## CaPdAg4 (F-43m)
DFT-r2SCAN results
lattice constant a: 7.724 Å
mass density: 8.330 g/cm³
mean distance to the closest neighbouring atom: 2.882 Å
minimum first-shell coordination distance d_min of Ca: 3.203 Å
maximum distance from Ca to its first-shell neighbors: 3.345 Å

## TiTa2W3 (P-3m1)
DFT-r2SCAN results
lattice constant a: 4.563 Å
length of lattice vector c: 5.504 Å
mass density: 16.09 g/cm³
mean distance to the closest neighbouring atom: 2.751 Å

## NbIr2Cu (P4/mmm)
DFT-r2SCAN results
lattice constant a: 3.983 Å
length of lattice vector c: 3.621 Å
mass density: 15.64 g/cm³
mean distance to the closest neighbouring atom: 2.691 Å

## ZrPSe (Immm)
DFT-r2SCAN results
lattice constant a: 3.602 Å
unit cell dimension b: 5.039 Å
length of lattice vector c: 12.82 Å
mass density: 5.743 g/cm³
mean distance to the closest neighbouring atom: 2.595 Å

## ordered Cd0.25Zn0.75Se (R3m)
DFT-HSE06 results
lattice constant a: 4.101 Å
length of lattice vector c: 40.46 Å
mass density: 5.280 g/cm³
mean distance to the closest neighbouring atom: 2.486 Å
minimum first-shell coordination distance d_min of Cd: 2.601 Å
maximum distance from Cd to its first-shell neighbors: 2.645 Å

## Na3H2At (I4/mmm), (001) biaxial strain, ε = +1%
DFT-r2SCAN results
lattice constant a: 4.629 Å
length of lattice vector c: 12.02 Å
mass density: 3.623 g/cm³
mean distance to the closest neighbouring atom: 2.504 Å
minimum first-shell coordination distance d_min of At: 3.273 Å
maximum distance from At to its first-shell neighbors: 3.273 Å

## NiGe (P4/nmm), (110) biaxial strain, ε = -3%
DFT-r2SCAN results
lattice constant a: 3.282 Å
length of lattice vector c: 4.625 Å
mass density: 8.768 g/cm³
mean distance to the closest neighbouring atom: 2.273 Å
minimum first-shell coordination distance d_min of Ni: 2.273 Å
maximum distance from Ni to its first-shell neighbors: 2.776 Å

## CrVO4-type InVO4
DFT-r2SCAN results
lattice constant a: 5.745 Å
unit cell dimension b: 8.523 Å
length of lattice vector c: 6.645 Å
mass density: 4.691 g/cm³
mean distance to the closest neighbouring atom: 1.776 Å
minimum first-shell coordination distance d_min of V: 1.659 Å
lab value: a = 5.765, b = 8.542, c = 6.592 Å (diffraction, on the paper's own axes); InVO4 (phase not stated): density 4.61 g/cm³ (crystalline phase)

## Ag2Ga2Se3Te (C2)
DFT-HSE06 results
lattice constant a: 12.78 Å
unit cell dimension b: 6.065 Å
length of lattice vector c: 6.177 Å
mass density: 5.637 g/cm³
mean distance to the closest neighbouring atom: 2.513 Å
angle between the a and c axes of the conventional cell: 117.6 °

## ZrTi2ZnIn2 (I4/mmm)
DFT-r2SCAN results
lattice constant a: 4.242 Å
length of lattice vector c: 24.98 Å
mass density: 7.123 g/cm³
mean distance to the closest neighbouring atom: 2.909 Å

## YAu4In (Cmmm)
DFT-r2SCAN results
lattice constant a: 5.120 Å
unit cell dimension b: 9.098 Å
length of lattice vector c: 5.092 Å
mass density: 13.88 g/cm³
mean distance to the closest neighbouring atom: 2.949 Å

## CsBiSTe (R3m)
DFT-r2SCAN results
lattice constant a: 4.398 Å
length of lattice vector c: 25.63 Å
mass density: 5.819 g/cm³
mean distance to the closest neighbouring atom: 3.110 Å

## Sr2ZrMnO6 (Fm-3m)
DFT-HSE06 results
remark: not the ground state
lattice constant a: 7.891 Å
mass density: 5.642 g/cm³
mean distance to the closest neighbouring atom: 2.085 Å
lab value: a = 7.84 Å (double perovskite)

## Al2CS (P-4m2), under an applied pressure of 3 GPa
DFT-r2SCAN results
lattice constant a: 3.414 Å
length of lattice vector c: 5.084 Å
mass density: 2.747 g/cm³
mean distance to the closest neighbouring atom: 2.051 Å
minimum first-shell coordination distance d_min of C: 1.958 Å
maximum distance from C to its first-shell neighbors: 1.958 Å

## La2HfZrO7 (Cm)
DFT-r2SCAN results
lattice constant a: 7.156 Å
unit cell dimension b: 10.07 Å
length of lattice vector c: 5.637 Å
mass density: 5.487 g/cm³
mean distance to the closest neighbouring atom: 2.050 Å
angle between the a and c axes of the conventional cell: 100.7 °

## Mg2NbPd3 (P4/mmm)
DFT-r2SCAN results
lattice constant a: 2.943 Å
length of lattice vector c: 10.90 Å
mass density: 8.101 g/cm³
mean distance to the closest neighbouring atom: 2.746 Å
minimum first-shell coordination distance d_min of Mg: 2.725 Å
maximum distance from Mg to its first-shell neighbors: 2.943 Å

## chalcopyrite CuInTe2, (110) biaxial strain, ε = -0.5%
DFT-HSE06 results
lattice constant a: 6.246 Å
length of lattice vector c: 12.47 Å
mass density: 5.921 g/cm³
mean distance to the closest neighbouring atom: 2.654 Å
minimum first-shell coordination distance d_min of Cu: 2.603 Å
maximum distance from Cu to its first-shell neighbors: 2.607 Å
lab value: unstrained CuInTe2 (chalcopyrite, I-42d): density 6.1 g/cm³; unstrained CuInTe2 (tetragonal, I-42d): a = 6.179, c = 12.36 Å

## MgAl2GeN4 (I-42m)
DFT-r2SCAN results
lattice constant a: 4.498 Å
length of lattice vector c: 8.720 Å
mass density: 3.895 g/cm³
mean distance to the closest neighbouring atom: 1.900 Å

## orthorhombic Sb2Se3, (100) biaxial strain, ε = -3%
HSE06+D3 results
lattice constant a: 12.57 Å
unit cell dimension b: 3.844 Å
length of lattice vector c: 11.20 Å
mass density: 5.896 g/cm³
mean distance to the closest neighbouring atom: 2.628 Å
minimum first-shell coordination distance d_min of Se: 2.588 Å
lab value: Sb2Se3 (Pnma): a = 11.788, b = 3.979, c = 11.635 Å (300 K, powder XRD, on the paper's own axes); unstrained Sb2Se3 (Pnma): density 5.81 g/cm³ (300 K)

## chalcostibite CuSbS2
DFT-r2SCAN results
lattice constant a: 6.083 Å
unit cell dimension b: 3.791 Å
length of lattice vector c: 14.56 Å
mass density: 4.934 g/cm³
mean distance to the closest neighbouring atom: 2.328 Å
minimum first-shell coordination distance d_min of Sb: 2.439 Å
lab value: a = 6.018, b = 3.796, c = 14.495 Å (diffraction, on the paper's own axes), density 4.959 g/cm³ (chalcostibite, natural mineral, specific gravity)

## Zr6WPt (I4/mmm)
DFT-r2SCAN results
lattice constant a: 4.712 Å
length of lattice vector c: 14.95 Å
mass density: 9.271 g/cm³
mean distance to the closest neighbouring atom: 2.928 Å
minimum first-shell coordination distance d_min of Pt: 2.878 Å
maximum distance from Pt to its first-shell neighbors: 2.878 Å

## TiNbGe2Si2 (F222)
DFT-r2SCAN results
lattice constant a: 4.911 Å
unit cell dimension b: 8.517 Å
length of lattice vector c: 8.688 Å
mass density: 6.255 g/cm³
mean distance to the closest neighbouring atom: 2.577 Å

## V8Ir (I4/mmm)
DFT-r2SCAN results
lattice constant a: 8.957 Å
length of lattice vector c: 2.969 Å
mass density: 8.361 g/cm³
mean distance to the closest neighbouring atom: 2.558 Å

## Cs3PS3 (R3m)
DFT-r2SCAN results
lattice constant a: 10.89 Å
length of lattice vector c: 7.021 Å
mass density: 3.629 g/cm³
mean distance to the closest neighbouring atom: 2.699 Å